- calcium bismuth zirconium oxide (CaBi2ZrO6) (space group R3): r2SCAN cell volume per atom 15.1 Å3/atom
- Mn-Fe-Ir compound MnFe11Ir4 (space group Pm-3m), (001) biaxial strain, ε = -1.6%: PBEsol cell volume per atom 12.0 Å3/atom
- Y3Se2 (space group R-3m): MS1 cell volume per atom 26.9 Å3/atom
- Cd4AtI7 (space group Cm): LDA cell volume per atom 34.6 Å3/atom
- Ta-Ti-V-Pt compound Ta3TiV2Pt2 (space group I4mm): r2SCAN cell volume per atom 15.9 Å3/atom
- cesium gold oxide (CsAuO) (space group Cmcm): r2SCAN cell volume per atom 30.8 Å3/atom [measured: CsAuO (I4/mmm): volume = 26.54 Å³/atom (diffraction)]
- rock-salt tin telluride, uniaxial strain ε = +1% along [111]: PBEsol cell volume per atom 31.0 Å3/atom [measured: unstrained SnTe (Fm-3m): volume = 31.55 Å³/atom (diffraction)]
- Cs-K-Li-Bi compound CsK4LiBi2 (space group P3m1): r2SCAN cell volume per atom 44.2 Å3/atom
- yttrium titanium germanide (YTiGe) (space group P4/nmm): r2SCAN cell volume per atom 21.0 Å3/atom [measured: volume = 20.85 Å³/atom (diffraction)]
- Ti2Pt3S4Se6 (space group P3m1), P = 4 GPa: r²SCAN+D3(BJ) cell volume per atom 19.0 Å3/atom
- In3AlN2Sb2 (space group Pmm2): PBEsol cell volume per atom 21.8 Å3/atom
- magnesium beryllium zinc sulfide (MgBe2Zn2S5) (space group R3m), (10-10) biaxial strain, ε = -3%: PBEsol cell volume per atom 17.2 Å3/atom
- Hf2MoWO10 (space group Pm): PBEsol cell volume per atom 12.7 Å3/atom
- magnesium yttrium copper silicide (Mg3Y3CuSi2) (space group P-62m): r2SCAN cell volume per atom 21.2 Å3/atom
- Fe9Al2In (space group P-3m1): PBEsol cell volume per atom 12.2 Å3/atom
- Co-Fe compound CoFe6 (space group R-3m): PET-OMat-S (machine-learned potential) cell volume per atom 10.3 Å3/atom